Calculated properties

crystal  space group  system  functional  remark  result  experimental value
cubic Sc4C3  I-43d  -  WC  -  calculated widest DOS gap near the Fermi level EF 0.286 eV; calculated energy gap between occupied and unoccupied states 0.286 eV  -
monoclinic KAl2NbO6  C2/c  (001) surface plane, 11.3 Å thick film  HISS+SOC  -  E_vac − E_CBM 2.82 eV  -
orthorhombic Cs2Ni3S4  Fmmm  (110) surface plane, 7.6 Å thick film  r2SCAN  -  surface energy σ 0.79 J/m2  -
orthorhombic CrGe2  Pnma  (001) surface plane, 8.2 Å thick film  r2SCAN  doubtful  surface energy σ 1.42 J/m2  -
tetragonal LiCd2GaS4  I-42m  neutral Li vacancy (V(Li)), 32 atoms/cell  LAK  -  total magnetization of the cell 1 μB; maximum site-projected spin moment 0.133 μB  -
orthorhombic Cs4TlBi3  Pmm2  neutral F in an interstitial position (F(i)), relative to the pure elements, supercell of 32 atoms  SevenNet-0 (machine-learned potential)  -  E_form -3.87 eV  -
monoclinic CoMnS3  P21/m  -  PBEsol  -  net spin moment 0.46 μ_B/atom  -
LaFI2  -  Bi atom occupying a La lattice site (Bi(La)) in a sheet, 1/9 substitution  HSE06  -  ionization energy 7.19 eV  -
rhombohedral CoNi2Al4  R-3m  (0001) surface plane, 19.4 Å thick film  r²SCAN+rVV10  -  calculated Eg 0.00 eV  -
Y6RuIn2  P31m  Sn substituting for In, 1 in 6  BLYP  -  density of electronic states g(E) within roughly 0.4 eV on either side of the Fermi level 1.122 states/eV per atom  -
La3NbBi5  P63/mcm  -  PET-OMat-S (machine-learned potential)  -  G_VRH 25.44 GPa; VRH-averaged elastic modulus E 65.82 GPa; elastic stiffness coefficient c11 89.13 GPa; elastic stiffness coefficient c12 44.00 GPa; elastic stiffness coefficient c13 31.28 GPa; elastic stiffness coefficient c33 88.04 GPa  -
trigonal BaCaAu2As2  P-3m1  (11-20) surface plane, 8.9 Å thick film  optB88-vdW  doubtful: it includes the strain energy of another functional's geometry  surface energy σ 0.85 J/m2  -
tetragonal Ta4WCr  P4/mmm  (110) surface plane, 4.5 Å thick film  r2SCAN  doubtful  density of electronic states g(E) within roughly 0.2 eV on either side of the Fermi level 1.118 states/eV per atom  -
stannite CuZn2InS4  I-42m  (100) surface plane, 8.1 Å thick film  HLE16  -  ionization energy 6.33 eV  -
CuAlSSe  Cc  (010) surface, 15.3 Å film  HISS  -  calculated Eg 3.24 eV  -
monoclinic La2Ir2Ga3  C2/m  -  PBEsol  -  compression modulus 109 GPa  -
orthorhombic MoO2Cl2  Pmc21  2D form, thickness 1 layer  r²SCAN+rVV10  -  E_vac − E_CBM 5.92 eV  -
trigonal Hf4Bi2SbP  P-3m1  -  rSCAN  doubtful: it includes the strain energy of another functional's geometry  heat of formation -0.64 eV atom⁻¹  -
tetragonal ScZrZn2  P4/mmm  (110) surface plane, 11.5 Å thick film  HSEsol+SOC  -  density of electronic states g(E) within roughly 0.2 eV on either side of the Fermi level 0.540 states/eV per atom  -
La3YNi4O10  Pm  -  PET-MAD-S 1.6 (machine-learned potential)  -  volume per atom 12.7 Å3/atom  -
monoclinic NbAs2  C2/m  (110) surface plane, 9.3 Å thick film  HSE06  -  calculated Eg 0.00 eV  bulk NbAs2 (C2/m): band gap = 0 eV (a metal, no gap)
rhombohedral Li2NiO6I  R3  Co atom occupying a Ni lattice site (Co(Ni)), 1/4 substitution  HSE06  doubtful: it includes the strain energy of another functional's geometry  ΔE_sub -1.52 eV  -
triclinic Ba2MnAs2O8  P-1  -  r²SCAN+rVV10  doubtful: it relaxed to a cell whose proportions differ from the given one's by over 8%  maximum site-projected spin moment 4.286 μB  -
orthorhombic Pt13Ag3  Amm2  Au atom occupying an Ag lattice site (Au(Ag)) (next to 1 Ag and 11 Pt), 1/6 substitution  HSE06  -  density of electronic states g(E) within roughly 0.4 eV on either side of the Fermi level 0.859 states/eV per atom  -
orthorhombic Ca4Al3Si  Pmm2  Ga atom occupying a Si lattice site (Ga(Si)), 1/4 substitution  BEEF-vdW  -  ΔE_sub 0.14 eV  -
monoclinic HgCN2  P21/c  Cu atom occupying a Hg lattice site (Cu(Hg)), 1/8 substitution  r2SCAN  -  total magnetization of the cell 1 μB; maximum site-projected spin moment 0.568 μB  -
orthorhombic Zr3Ni  Cmcm  (100) surface plane, 8.0 Å thick film  PBEsol  -  density of electronic states g(E) within roughly 0.2 eV on either side of the Fermi level 1.166 states/eV per atom  -
NaO2Cl  C2/c  -  HSE12  -  calculated Eg (direct) 4.978 eV  -
tetragonal Fe2Al  I4/mmm  (100) surface plane, 7.2 Å thick film  PBEsol+DMFT  -  largest lasting magnetic moment of any d shell in the paramagnetic regime 2.528 μB; maximum short-time (τ = 0) d-shell moment 2.727 μB  -
MnTa2F12  -  2D form  r2SCAN  -  calculated widest DOS gap near the Fermi level EF 3.582 eV; calculated energy gap between occupied and unoccupied states 3.582 eV  -
hexagonal MgHf4InN2  P-6m2  neutral N vacancy (V(N)), relative to the pure elements, supercell of 32 atoms  LDA  doubtful: it includes the strain energy of another functional's geometry  E_form 5.46 eV  -
tetragonal V6Ga2C  I4/mmm  -  HSE06  -  density of electronic states g(E) within roughly 0.2 eV on either side of the Fermi level 0.590 states/eV per atom  -